Simulation summary

r2SCAN+rVV10 predicts that the actinium nickel chloride Ac2Ni2Cl [P-6m2] has an enthalpy of formation of -0.96 eV per atom.
r2SCAN+rVV10 gives SiTe [Fm-3m] an enthalpy of formation of 0.25 eV per atom.
r2SCAN+rVV10 gives BiO4P [C2/c] an enthalpy of formation of -2.11 eV per atom. As measured, BiO4P (monoclinic, P21/c) has a formation enthalpy of -1173 kJ/mol.
r²SCAN gives Cu2ISe [P-3m1] an enthalpy of formation of -0.09 eV per atom.
r2SCAN+rVV10 predicts that K2Si2O5 [P63] has an enthalpy of formation of -2.75 eV per atom. In experiments on K2Si2O5 (monoclinic, Cc), the formation enthalpy is -2508.7 kJ/mol (298 K).
r2SCAN+rVV10 predicts that AgGaSiTe4 [I-4] has an enthalpy of formation of -0.18 eV per atom.
PBEsol predicts that the magnesium palladium tin antimonide Mg3Pd3SnSb2 [I-4m2] has an enthalpy of formation of -0.60 eV per atom.
r2SCAN+rVV10 predicts that CsCuS2 [Cmcm] has an enthalpy of formation of -0.69 eV per atom.
r²SCAN predicts that the thallium indium sulfide TlInS2 [R-3m] has an enthalpy of formation of -0.70 eV per atom.
r²SCAN predicts that CHf3N3Zr [Pm-3m] has an enthalpy of formation of -1.74 eV per atom.
r2SCAN+rVV10 gives RbK2PtGe4 [Pmmn] an enthalpy of formation of -0.30 eV per atom.
r²SCAN predicts that GeLi2MoO6 [R3] has an enthalpy of formation of -2.06 eV per atom.
r²SCAN predicts that CsRbSc2O4 [Pm] has an enthalpy of formation of -2.84 eV per atom.
r2SCAN+rVV10 gives Zr5Ru [P4/mmm] an enthalpy of formation of -0.19 eV per atom.
r2SCAN+D4 gives AsOCl [P21/c] an enthalpy of formation of -1.12 eV per atom.
r2SCAN+rVV10 gives the cesium cadmium hydride Cs2CdH4 [I4/mmm] an enthalpy of formation of -0.20 eV per atom.
HSE06 predicts that AsO4Sb [P21/m] has an enthalpy of formation of -1.28 eV per atom.
LDA gives Pd2Se6Te [R-3] an enthalpy of formation of -0.23 eV per atom.
r2SCAN+rVV10 gives MgAu2F12 [P-4m2] an enthalpy of formation of -1.47 eV per atom.
r²SCAN predicts that AsGeRh2 [Pmn21] has an enthalpy of formation of -0.59 eV per atom.
r²SCAN gives the yttrium zinc phosphide YZn3P3 [P63/mmc] an enthalpy of formation of -0.75 eV per atom.
r²SCAN predicts that cubic AgCl6Cs2Sb has an enthalpy of formation of -1.52 eV per atom.
r2SCAN+rVV10 predicts that the rubidium rhodium arsenide RbRh2As2 [I4/mmm] has an enthalpy of formation of -0.69 eV per atom.
r²SCAN gives zircon-type LuO4P [I41/amd] an enthalpy of formation of -3.26 eV per atom. In experiments on LuO4P (I41/amd), the formation enthalpy is -1956 kJ/mol (powder, 298.15 K, oxide-melt solution calorimetry).
r²SCAN predicts that the cesium niobium tin antimonide CsNb3SnSb4 [P6/mmm] has an enthalpy of formation of -0.38 eV per atom.
r²SCAN predicts that the cesium lithium phosphide CsLi2P [Pmmn] has an enthalpy of formation of -0.65 eV per atom.
r²SCAN gives the palladium arsenide PdAs2 [C2/c] an enthalpy of formation of -0.33 eV per atom.
r²SCAN predicts that the lithium platinum hydride Li2Pt2H3 [Pmmm] has an enthalpy of formation of -0.47 eV per atom.
r²SCAN gives ScAlO3 [R3m] an enthalpy of formation of -3.54 eV per atom.
r²SCAN predicts that Mg2ZnAs2 [P3m1] has an enthalpy of formation of -0.60 eV per atom.
LDA predicts that the Zr-Au-Al compound Zr10Au3Al3 [Fmm2] has an enthalpy of formation of -0.45 eV per atom.
r²SCAN gives Na2CuAu3 [R-3m] an enthalpy of formation of -0.31 eV per atom.